At the PET-OMat-S (machine-learned potential) level, SnCoMnHf [F-43m] (at the lattice parameters of TiMnCoSn) shows a longitudinal wave velocity of the polycrystalline aggregate of 5.735 km/s, a polycrystalline transverse sound velocity of 3.173 km/s and a θ_D from the mean sound velocity of 436.8 K.

At the DFT (r2SCAN) level, Al3Zr2 [Fdd2] shows a length of lattice vector a of 9.586 Å, a cell parameter along the b axis of 13.94 Å, a unit-cell edge length c of 5.565 Å, a density ρ of 4.706 g cm⁻³, an average nearest-neighbor distance ⟨d_NN⟩ of 2.732 Å and a shortest Al–neighbor distance in the first coordination shell of 2.634 Å. When it is measured, a = 9.601, b = 13.906, c = 5.574 Å (on the paper's own axes) and the density is 4.7 g/cm³ (X-ray density).

At the hybrid DFT (HSE06) level, NbS [Fm-3m] shows a mean density of states in a window of roughly ±0.2 eV centred on E_F of 0.780 states/eV per atom and a mean Fermi velocity ⟨v_F⟩ of 8.091 10⁵ m/s.

According to DFT (r2SCAN), Pu2C3-type Y2C3 (+2.4% uniaxial deformation along [001]) has a mean density of states in a window of roughly ±0.4 eV centred on E_F of 0.338 states/eV per atom, a ΔE vs. the undeformed cell of 5.346 meV per atom and a uniaxial stress (tension positive) of 5.053 GPa.

At the DFT (r2SCAN) level, Pd12AuSn3 [P4/mmm] (+2% uniaxial strain along [001], other dimensions held) shows an average nearest-neighbor distance ⟨d_NN⟩ of 2.822 Å, a shortest Pd–neighbor distance in the first coordination shell of 2.803 Å and a longest Pd bond length in the first coordination shell of 2.889 Å.

At the rVV10 level, C12H8AuN5O3 [C2] (+0.75% (001) biaxial strain) (remark: doubtful) shows a harmonic average of the effective mass of holes over crystal directions of 2.500 m_0.

At the DFT (LDA) level, rock-salt InP [Fm-3m] shows an elastic stiffness c44 of 30.77 GPa, a Poisson's ratio from the Hill-averaged bulk and shear moduli of 0.292, a longitudinal wave velocity of the polycrystalline aggregate of 4.937 km/s, a polycrystalline transverse sound velocity of 2.676 km/s and a θ_D from the mean sound velocity of 327.5 K. When InP (F-43m) is measured, the Poisson's ratio is 0.36 and the transverse speed of sound is 3.08 km/s. When InP (zincblende, F-43m) is measured, the longitudinal speed of sound is 5.13 km/s (300 K) and the Debye temperature is 424 K (200 K, calorimetric).

At the r2SCAN+D3(BJ) level, C18H16N2O4 [P-1] (-3% equibiaxial strain in (100), other strain components zero) (remark: doubtful) shows a harmonic average of the effective mass of holes over crystal directions of 4.848 m_0.

At the DFT (PBEsol) level, SnHgZr2 [P4/mmm] shows a computed E_g of 0.0 eV.

According to SevenNet-l3i5 (machine-learned potential), GdGa2Sb [P4/mmm] has a ΔE_f of -0.5 eV/atom.

According to DFT (PBEsol), HfPt6Ge4 [P-6m2] (remark: without LO-TO splitting) has an ω_max(Γ) of 286 cm⁻¹.

At the hybrid DFT (HSE06) level, GdY3Sc4O12 [Pm] shows a magnetic moment of 0.3 Bohr magnetons per atom.

At the MACE-MPA-0 (machine-learned potential) level, Ti3Mg [Pm-3m] shows a frequency of the lowest Γ-point optical mode (negative values denote imaginary frequencies) of 103.6 cm⁻¹.

According to DFT (PBEsol), ordered Zr0.5Ti0.5N [C2/m] has a mean density of states in a window of roughly ±0.2 eV centred on E_F of 0.396 states/eV per atom.

According to DFT (PBEsol), Al5Fe [P-62m] (spin-paired calculation) has a mean density of states in a window of roughly ±0.4 eV centred on E_F of 0.496 states/eV per atom and an energy difference E − E(FM start) of 0.00 meV per Fe atom.

According to HISS, Pb3O4 [Pbam] (pressurized to 9 GPa) has a conduction-band effective mass of 0.48 m_0.